Calculated properties

| compound | symmetry | system | theory | remark | result | measured |
|---|---|---|---|---|---|---|
| orthorhombic Ge2N2O | Cmc21 | Se_{N}, sublattice concentration 1/16 | r²SCAN | - | computed width of the largest electronic gap close to EF 2.583 eV; computed HOMO-LUMO energy gap ΔEHL 0.000 eV | - |
| monoclinic Gd2ZnO4 | C2/m | - | HSE | - | computed width of the largest electronic gap close to EF 4.465 eV; computed HOMO-LUMO energy gap ΔEHL 4.465 eV; maximum spin magnetic moment on a single atom 6.927 μB | - |
| rhombohedral Y3RuO6 | R-3 | - | HSE | doubtful | computed width of the largest electronic gap close to EF 2.141 eV | - |
| BiPO4 | Cmcm | - | r2SCANh+SOC | - | computed width of the largest electronic gap close to EF 4.262 eV; computed HOMO-LUMO energy gap ΔEHL 4.262 eV | BiPO4 (P21/c): band gap = 4.49 eV (powder, diffuse reflectance) |
| wolframite-type MgWO4 | P2/c | La substituting for W, 1 in 8 | HSE | - | computed width of the largest electronic gap close to EF 2.070 eV; computed HOMO-LUMO energy gap ΔEHL 1.663 eV; total magnetic moment per cell 3 μB; maximum spin magnetic moment on a single atom 0.787 μB | undoped MgWO4 (P2/c): band gap = 4.95 eV (77 K, excitation threshold of thermally stimulated luminescence) |
| tetragonal BeCu2SiSe4 | I-42m | - | DD-RSH-CAM | - | computed width of the largest electronic gap close to EF 2.065 eV; computed HOMO-LUMO energy gap ΔEHL 2.065 eV | - |
| cotunnite-type SnCl2 | Pnma | Bi substituting for Sn, 12.5% Bi | HSE06@PBE | - | computed width of the largest electronic gap close to EF 1.672 eV; computed HOMO-LUMO energy gap ΔEHL 1.399 eV; total magnetic moment per cell 1 μB; maximum spin magnetic moment on a single atom 0.298 μB | undoped SnCl2 (Pnma): band gap = 3.9 eV (300 K, diffuse reflectance) |
| orthorhombic ordered Cd0.75Hg0.25Se | Pmn21 | Tl_{Hg}, sublattice concentration 1/4 | MS-B86bl | - | computed width of the largest electronic gap close to EF 0.272 eV; computed HOMO-LUMO energy gap ΔEHL 0.000 eV | - |
| MgHgI2 | P63/mmc | neutral I vacancy, 32-atom cell | HSE | - | computed width of the largest electronic gap close to EF 1.335 eV; computed HOMO-LUMO energy gap ΔEHL 0.435 eV; total magnetic moment per cell 1 μB; maximum spin magnetic moment on a single atom 0.077 μB | - |
| 2H-YCuO2 | - | Ge_{Cu}, sublattice concentration 1/8 | HISS | doubtful | computed width of the largest electronic gap close to EF 1.202 eV | undoped YCuO2 (phase not stated): optical gap = 3.5 eV |
| NiAs-type MgTe | - | - | DD-r2SCANH | - | computed width of the largest electronic gap close to EF 1.877 eV; computed HOMO-LUMO energy gap ΔEHL 1.877 eV | MgTe (F-43m): band gap = 3.67 eV (2 K) |
| trigonal Mg2SiO4 | P-3m1 | Mn_{Si}, sublattice concentration 1/6 | HISS | - | computed width of the largest electronic gap close to EF 4.065 eV; computed HOMO-LUMO energy gap ΔEHL 4.065 eV; total magnetic moment per cell 3 μB; maximum spin magnetic moment on a single atom 2.590 μB | undoped Mg2SiO4 (forsterite, Pnma): optical gap = 7.5 eV (single crystal, onset of absorption, possibly excitonic, band gap may be higher, optical transmission) |
| monoclinic Ca2NiWO6 | P21/c | Mn_{Ni}, sublattice concentration 1/4 | DD-r2SCANH | - | computed width of the largest electronic gap close to EF 2.694 eV; computed HOMO-LUMO energy gap ΔEHL 2.694 eV; total magnetic moment per cell 11 μB; maximum spin magnetic moment on a single atom 4.362 μB | - |
| monoclinic K2CaSn2S4 | C2/m | - | SCAN0 | - | computed width of the largest electronic gap close to EF 2.393 eV; computed HOMO-LUMO energy gap ΔEHL 2.393 eV | - |
| hexagonal ordered W0.75Mo0.25S0.5Se1.5 | P-6m2 | neutral S_{i}, 36-atom simulation cell | HSE | - | computed width of the largest electronic gap close to EF 0.893 eV; computed HOMO-LUMO energy gap ΔEHL 0.893 eV | - |
| orthorhombic Sc2TiO5 | Cmc21 | - | r2SCAN+rVV10 | - | computed width of the largest electronic gap close to EF 3.726 eV; computed HOMO-LUMO energy gap ΔEHL 3.726 eV | - |